Calculated properties

VSe (P63/mmc), on the lattice of NiSe by DFT-PBE → spin polarization around the Fermi energy 31.35 %, largest on-site spin moment 1.391 μB, direction-averaged ω_p 4.334 eV, ħω_p,c 5.515 eV, direction-averaged ρλ 9.395 10⁻¹⁶ Ω m², c-axis resistivity–mean free path product 5.815 10⁻¹⁶ Ω m²
aluminum antimonide (AlSb) (Cmcm) by DFT-PBE (remark: without LO-TO splitting) → ω_max(Γ) 242 1/cm [experiment: AlSb (F-43m): highest zone-centre phonon = 319 cm⁻¹ (infrared reststrahlen reflectivity)]
Ta2Nb2Si3Ge (Pm), -0.75% biaxial strain in the (001) plane by PBEsol+SOC → D(E) averaged from about 0.2 eV below to about 0.2 eV above E_F 0.383 states/eV per atom
ordered InP0.4As0.6 (Imm2), biaxially strained by -0.75% in the (010) plane by hybrid DFT (HSE06) → calculated minimum direct energy gap 0.730 eV [experiment: InP0.4As0.6 (alloy, F-43m): band gap = 0.79 eV (film, 77 K, photoluminescence)]
PbSrSb4O12 (P-31m) by vdW-DF-C09 (remark: doubtful) → hole eff. mass (directional harmonic avg.) 3.323 m_0
TiW (Cmmm), +1.6% biaxial strain in the (010) plane by MACE-MPA-0 (machine-learned potential) → atomic volume 16 A^3/atom
Ru-Fe-Pt compound RuFe2Pt (P4/mmm) by DFT-PBE (remark: doubtful: it includes the strain energy of another functional's geometry) → formation energy from the elements 0.0 eV atom⁻¹
3C-SiC (F-43m) by PBE+D3(BJ) → calculated minimum direct energy gap 4.544 eV [experiment: smallest direct gap = 6.0 eV (cubic, 300 K)]